Calculated properties

low quartz (SiO2), under 5 GPa pressure by HSE06@PBE -> theoretical direct band gap 8.121 eV; vs experimental value: SiO2 (P42/mnm) at ambient pressure: optical gap = 8.75 eV (single crystal, 290 K, optical absorption threshold)
Nb3V3Fe2 [R3m, rhombohedral] by r²SCAN+rVV10 -> atomic volume 14.0 Å^3/atom
LiScCr2O4 [Pmmm, orthorhombic] by PET-OMat-S (machine-learned potential) -> atomic volume 11.9 Å^3/atom
CsSrBr3 [Pm-3m, cubic], same cell size and shape as CsCaBr3 by DFT (PBEsol) (remark: without LO-TO splitting) -> highest Γ-point phonon frequency 235 cm-1
Li3La [P4/mmm, tetragonal] by DFT (PBEsol) -> N(E) within ~0.2 eV of EF 1.524 states/eV per atom, average electron speed at the Fermi level 1.940 10⁵ m/s, energy per atom referenced to the Fm-3m structure 73.76 meV/atom
Hf4ZrN5 [I4/m, tetragonal], biaxial ε∥ = -1.6%, (001) plane by PET-OMAD-S (machine-learned potential) -> atomic volume 11.1 Å^3/atom
Bi2O2S [I4/mmm, tetragonal] by DFT (PBEsol) -> K0 93 GPa
Sb2Te3, nanosheet by DFT (PBE) -> electron affinity 4.26 eV
2H-GaAs, -0.75% axial strain in the [11-20] direction by revPBE -> atomic volume 24.8 Å^3/atom; vs experimental value: unstrained GaAs (F-43m): volume = 22.59 Å³/atom (diffraction)
4H hexagonal Ag, input structure in space group P63/mmc by DFT (PBEsol) (remark: doubtful: it includes the strain energy of another functional's geometry) -> total energy with respect to the face-centered cubic phase 4.45 meV/atom
In8Te4Se3S, sheet, +3% biaxial strain in its plane by DFT (PBEsol) (remark: doubtful) -> ionization potential 5.45 eV
2H-AgGaO2, biaxial ε∥ = -1.2%, (0001) plane by DFT (PBE) -> electron effective mass 0.30 mₑ